| compound | space group | case | theory | remark | result | experimental value |
|---|---|---|---|---|---|---|
| CoNiAl | Cm | - | DFT (LDA) | doubtful: it includes the strain energy of another functional's geometry | E_f -0.3 eV atom⁻¹ | - |
| 2H-GaAs | - | under uniaxial strain of -2.4% in the [1-100] direction | GFN1-xTB (tight binding) | - | atomic volume 24 Å³/atom | unstrained GaAs (F-43m): volume 22.59 Å³/atom (diffraction) |
| ZrTaNb₄N₆ | C2/m | at 7.5 GPa | PET-OMat-S (machine-learned potential) | - | atomic volume 11 Å³/atom | - |
| Sn₃S₄Se₂ | P3m1 | +3.6% (0001) biaxial strain | LAK | - | calculated band-gap energy 1.1 eV | - |
| SrCaZrFeO6 | F-43m | - | DFT-PBE | - | atomic volume 12 Å³/atom | - |
| La2O3 | P6/mmm | started as P321 | DFT-PBE | - | atomic volume 23 Å³/atom | La2O3 (Ia-3): volume 18.62 Å³/atom (diffraction) |
| HfSnCl8 | P2 | -3% uniaxial strain along [100] | PET-MAD-S 1.6+D3(BJ) (machine-learned potential) | - | atomic volume 27 Å³/atom | - |
| Ti3Co2NiSi3 | Amm2 | +2.25% biaxial strain in the (001) plane, other dimensions held | DFT-r2SCAN | - | density of states within about 0.2 eV of the Fermi energy 0.683 states/eV per atom | - |